DFT results

With DFT (PBEsol), we obtain for Pd5TlAs [P4/mmm] an electronic density of states near the Fermi level (within about 0.2 eV) of 0.150 states/eV per atom. With GW (G0W0 from LDA), we obtain for tetragonal PbTiO3 [No. 99] a theoretical lowest direct band-gap energy E_dir of 4.371 eV. With SCAN, we obtain for In2SbBi [No. 160] a theoretical bandgap of 0.00 eV. Calculations on SrCaTi2O6 [No. 63] ((001)-plane biaxial strain: +2%) with DFT (PBE) yield a lattice parameter along the a axis of 7.943 Å, a b lattice parameter of 7.954 Å, a c-axis lattice parameter of 7.707 Å, a ρ of 4.358 g/cm3, a mean nearest-neighbour (NN) spacing of 2.098 Å and a d_min(O–first shell) of 1.957 Å. With MACE-MPA-0+D3(BJ) (machine-learned potential), we obtain for ZnSn7O8 [No. 107] an elastic stiffness constant C44 of 15.67 GPa and a Hill-averaged Poisson ratio of 0.345. With DFT (PBE), we obtain for BaMgC2O6 [R-3c] a theoretical bandgap of 4.50 eV. When unstrained MoP (P-6m2) is measured, the volume is 14.35 Å³/atom (diffraction). Calculations on MoP [No. 194] (-3% uniaxial strain parallel to [1-100]) with PET-OMAD-S (machine-learned potential) yield a V/N of 13.9 Å³/atom. Measurements on Si (Fd-3m) find a smallest direct gap of 3.5 eV (single crystal, approximate). With DFT (PBEsol), we obtain for diamond cubic Si [Fd-3m] a theoretical lowest direct band-gap energy E_dir of 2.518 eV. Calculations on KSrNbTaO6 [No. 216] with DFT (PBEsol) yield an electronic density of states near the Fermi level (within about 0.2 eV) of 0.167 states/eV per atom. With DFT (PBE), we obtain for KHAs2O6 [No. 14] ((100)-plane biaxial strain: +1.2%) a total energy per atom referenced to zero strain of 0.776 meV/atom and an average in-plane normal stress (+ tensile, − compressive) of 0.890 GPa. With DFT (PBEsol), we obtain for Ta4Ti3C7 [No. 8] ((001)-plane biaxial strain: -2%) a V/N of 10.3 Å³/atom. Calculations on CuInF4 [No. 65] with PBE+U (remark: doubtful) yield an electronic density of states near the Fermi level (within about 0.2 eV) of 0.203 states/eV per atom and a spin polarization around the Fermi energy of -76.63 %. Calculations on Fe3Ni2 [No. 123] (+2% (001) biaxial strain, out-of-plane dimension fixed) with DFT (PBEsol) (remark: doubtful) yield a total energy per atom referenced to zero strain of 10.23 meV/atom. Calculations on a sheet of Ga3TeSeS (biaxial in-plane strain ε = +3%) with r2SCAN meta-GGA yield a CBM depth below vacuum of 4.21 eV. With DFT (PBEsol), we obtain for TiSiC2 [No. 156] ((0001)-plane biaxial strain: +1.5%) a lowest zone-centre optic mode frequency (negative when imaginary) of 106.6 cm⁻¹, a ⟨ε∞⟩ of 12.79 and a static refractive index n(0) averaged over directions of 3.576. With r2SCAN meta-GGA, we obtain for Hf2TaNbN4 [No. 187] (ordering with P-6m2 symmetry, 20% of pairs unlike) a V/N of 11.0 Å³/atom. With r2SCAN meta-GGA, we obtain for Mo2CuCo [No. 156] a ρ of 9.458 g/cm3, a mean nearest-neighbour (NN) spacing of 2.596 Å, a lattice parameter along the a axis of 2.686 Å, a c-axis lattice parameter of 8.836 Å and an average distance from the Cu site to its 12 nearest neighbors of 2.664 Å. Calculations on Cu2CoSnS4 [No. 42] with DFT (PBEsol) yield a largest atomic spin magnetic moment of 1.814 μB. With PET-OMat-S (machine-learned potential), we obtain for ordered Zr0.5Ti0.5S2 [No. 115] a ΔHf of -1.12 eV/atom. With r2SCAN meta-GGA, we obtain for V2WCN2 [No. 6] a V/N of 10.0 Å³/atom. Calculations on Ti3Hf2C2N3 [No. 8] (-4.5% (010) biaxial strain, out-of-plane dimension fixed) with DFT (PBE) yield an electronic density of states near the Fermi level (within about 0.2 eV) of 0.281 states/eV per atom. With r2SCAN+D3(BJ), we obtain for AlB3N3P [No. 156] a hole eff. mass (directional harmonic avg.) of 0.254 m0. Calculations on CsCl-type RuSi [No. 221] (-3% uniaxial strain parallel to [110]) with r2SCAN meta-GGA yield a V/N of 12.3 Å³/atom. Calculations on MgPt [No. 221] with EAM (force field) yield a V/N of 17.7 Å³/atom. Calculations on Re2WMoO12 [No. 99] with DFT (PBEsol) yield a lattice parameter along the a axis of 5.316 Å, a c-axis lattice parameter of 7.582 Å, a ρ of 6.543 g/cm3, a mean nearest-neighbour (NN) spacing of 1.835 Å, a d_min(W–first shell) of 1.824 Å and a distance from tungsten to the furthest atom in its first coordination sphere of 1.995 Å. Calculations on SnGeSi2O8 [No. 5] ((100)-plane biaxial strain: -1.2%) with HSE06@PBE yield a theoretical bandgap of 5.14 eV. Calculations on InBAsSb [No. 156] with r2SCAN meta-GGA yield a V/N of 23.0 Å³/atom. Calculations on NaLaTa2O6 [No. 123] ((110)-plane biaxial strain: -2%) with PET-OMAD-S (machine-learned potential) yield a total energy per atom referenced to zero strain of 9.696 meV/atom and an average in-plane normal stress (+ tensile, − compressive) of -6.355 GPa. With DFT-LDA, we obtain for ordered InP0.5As0.5 [No. 115] ((100)-plane biaxial strain: +2%) a V/N of 26.8 Å³/atom. Calculations on Mo2Ti3N5 [No. 71] with PET-OMat-S (machine-learned potential) yield a V/N of 9.8 Å³/atom. With DFT (PBEsol), we obtain for AuZnP3 [No. 12] (+3% uniaxial strain parallel to [100]) a distance from gold to the furthest atom in its first coordination sphere of 2.328 Å and a strain averaged over the two transverse directions of -0.727 %. With DFT (PBEsol), we obtain for FeGa2Se4 [No. 121] an electronic density of states near the Fermi level (within about 0.2 eV) of 0.347 states/eV per atom, a spin polarization around the Fermi energy of -99.88 % and a largest atomic spin magnetic moment of 3.133 μB.